DFT results

At the PBEsol level, perovskite-type CErRh3 shows a theoretical density of 11.65 g cm⁻³, a mean NN distance of 2.226 Å, a lattice constant a of 4.112 Å and an average Er-site bond length (12 nearest neighbors) of 2.908 Å.
At the PBEsol level, HfNi4Sn [F-43m] shows a theoretical density of 11.15 g cm⁻³, a mean NN distance of 2.544 Å, a lattice constant a of 6.817 Å and an average Hf-site bond length (16 nearest neighbors) of 2.857 Å.
At the PBEsol level, ordered In0.5Al0.5Sb [P3m1] shows a theoretical density of 5.022 g cm⁻³, a mean NN distance of 2.710 Å, a lattice constant a of 4.469 Å, a cell length c of 7.366 Å and an average Al-site bond length (4 nearest neighbors) of 2.701 Å.
According to PBE+D3(BJ), 1T-hafnium diselenide has a theoretical density of 7.696 g cm⁻³, a mean NN distance of 2.666 Å, a lattice constant a of 3.713 Å, a cell length c of 6.081 Å and an average Se-site bond length (3 nearest neighbors) of 2.666 Å. In the lab, it shows a density of 7.46 g/cm³ and a = 3.733, c = 6.146 Å (C6).
At the PBEsol level, FeIn4MnO8 [F-43m] (-1% biaxial strain in the (001) plane) (remark: not the ground state) shows a theoretical density of 6.434 g cm⁻³, a mean NN distance of 2.073 Å, a minimum distance from Fe to its nearest neighbors of 2.014 Å, a longest Fe–X distance (X = first-shell neighbor) of 2.014 Å and a perpendicular strain ε_⊥ along the (001) normal of 1.197 %.
According to PBEsol, zinc-blende GeC [F-43m] (-2% biaxial strain in the (001) plane) has a theoretical density of 6.075 g cm⁻³, a mean NN distance of 1.959 Å, a minimum distance from Ge to its nearest neighbors of 1.959 Å, a longest Ge–X distance (X = first-shell neighbor) of 1.959 Å and a perpendicular strain ε_⊥ along the (001) normal of 1.378 %.
According to PBEsol, MgPb2S2Se [P-3m1] has a theoretical density of 6.773 g cm⁻³, a mean NN distance of 2.831 Å, a lattice constant a of 4.036 Å, a cell length c of 10.11 Å and an average Mg-site bond length (6 nearest neighbors) of 2.693 Å.
According to PBE, Bi2Na2O3Se [Imm2] has a theoretical density of 5.695 g cm⁻³, a mean NN distance of 2.382 Å, a lattice constant a of 4.740 Å, a lattice parameter b of 4.761 Å, a cell length c of 15.27 Å and an average O-site bond length (6 nearest neighbors) of 2.502 Å.
At the PBEsol level, C2HfSi2Sn [P3m1] shows a theoretical density of 6.678 g cm⁻³, a mean NN distance of 2.124 Å, a lattice constant a of 3.233 Å, a cell length c of 20.73 Å and an average Hf-site bond length (4 nearest neighbors) of 2.788 Å.
According to r2SCAN, palladium hydride (PdH) [Fm-3m] (-0.8% biaxial strain in the (001) plane) has a theoretical density of 10.33 g cm⁻³, a mean NN distance of 2.037 Å, a minimum distance from Pd to its nearest neighbors of 2.037 Å, a longest Pd–X distance (X = first-shell neighbor) of 2.081 Å and a perpendicular strain ε_⊥ along the (001) normal of 1.353 %.
At the PBEsol level, PtH [Fm-3m] shows a theoretical density of 18.34 g cm⁻³, a mean NN distance of 2.071 Å, a lattice constant a of 4.141 Å and an average Pt-site bond length (6 nearest neighbors) of 2.071 Å.
According to r2SCAN, Al2LaLuO6 [Pm] has a theoretical density of 6.369 g cm⁻³, a mean NN distance of 1.939 Å, a lattice constant a of 5.879 Å, a lattice parameter b of 3.266 Å, a cell length c of 6.350 Å and a cell angle beta (conventional cell) of 97.33 °.
At the PBEsol level, AlGaO6Y2 [P-6m2] shows a theoretical density of 5.136 g cm⁻³, a mean NN distance of 1.959 Å, a lattice constant a of 3.478 Å, a cell length c of 11.44 Å and an average Y-site bond length (6 nearest neighbors) of 2.249 Å.
At the r2SCAN level, KNbO6SrZr [P4_2/mmc] shows a theoretical density of 4.977 g cm⁻³, a mean NN distance of 2.175 Å, a lattice constant a of 5.768 Å and a cell length c of 8.162 Å.
According to r2SCAN, AgBiO2 [R-3m] has a theoretical density of 9.424 g cm⁻³, a mean NN distance of 2.450 Å, a lattice constant a of 3.577 Å, a cell length c of 16.64 Å and an average Ag-site bond length (6 nearest neighbors) of 2.570 Å.
According to r2SCAN, pyrochlore lanthanum dititanate [Fd-3m] (+1% biaxial strain in the (001) plane) has a theoretical density of 5.621 g cm⁻³, a mean NN distance of 2.071 Å, a minimum distance from La to its nearest neighbors of 2.267 Å, a longest La–X distance (X = first-shell neighbor) of 2.267 Å and a perpendicular strain ε_⊥ along the (001) normal of -0.859 %. Experimentally, unstrained La2Ti2O7 (P21) has a density of 5.6 g/cm³.
At the PBE level, rutile germanium dioxide [P4_2/mnm] shows a theoretical density of 5.945 g cm⁻³, a mean NN distance of 1.899 Å, a lattice constant a of 4.485 Å, a cell length c of 2.905 Å and an average Ge-site bond length (6 nearest neighbors) of 1.916 Å. As measured, it has a density of 6.279 g/cm³ (rutile structure, 298 K) and a = 4.396 Å (298 K, X-ray powder diffraction).
At the PBEsol level, InN5Y4 [Immm] shows a theoretical density of 6.416 g cm⁻³, a mean NN distance of 2.394 Å, a lattice constant a of 3.417 Å, a lattice parameter b of 4.839 Å, a cell length c of 16.92 Å and an average Y-site bond length (6 nearest neighbors) of 2.410 Å.
According to r2SCAN, La3Pd3As4 [I-43d] has a theoretical density of 7.680 g cm⁻³, a mean NN distance of 2.760 Å, a lattice constant a of 9.639 Å and an average Pd-site bond length (8 nearest neighbors) of 2.815 Å.
At the PBE level, ordered Ge0.5Si0.5N [Ima2] (at 2.5 GPa) shows a theoretical density of 4.652 g cm⁻³, a mean NN distance of 1.824 Å and an average Ge-site bond length (4 nearest neighbors) of 2.250 Å.
At the PBEsol level, In2AlAs3 [I-4m2] shows a theoretical density of 5.069 g cm⁻³, a mean NN distance of 2.552 Å, a lattice constant a of 4.205 Å, a cell length c of 17.84 Å and an average As-site bond length (4 nearest neighbors) of 2.576 Å.
According to rev-vdW-DF2, PbSe [I4/mmm] has a theoretical density of 8.094 g cm⁻³, a mean NN distance of 3.080 Å, a lattice constant a of 4.355 Å, a cell length c of 6.190 Å and a minimum distance from Pb to any other atom of 3.080 Å. As measured, PbSe (cubic, Fm-3m) has a density of 8.15 g/cm³.
At the r2SCAN level, CuIr [Pm-3m] shows a theoretical density of 16.49 g cm⁻³, a mean NN distance of 2.558 Å, a lattice constant a of 2.953 Å and a minimum distance from Ir to any other atom of 2.558 Å.
At the PBEsol level, Pt2Ge [P63/mmc] shows a theoretical density of 16.75 g cm⁻³, a mean NN distance of 2.569 Å, a lattice constant a of 4.204 Å, a cell length c of 5.993 Å and a Pt-site bond distance averaged over the first neighbor shell of 2.825 Å.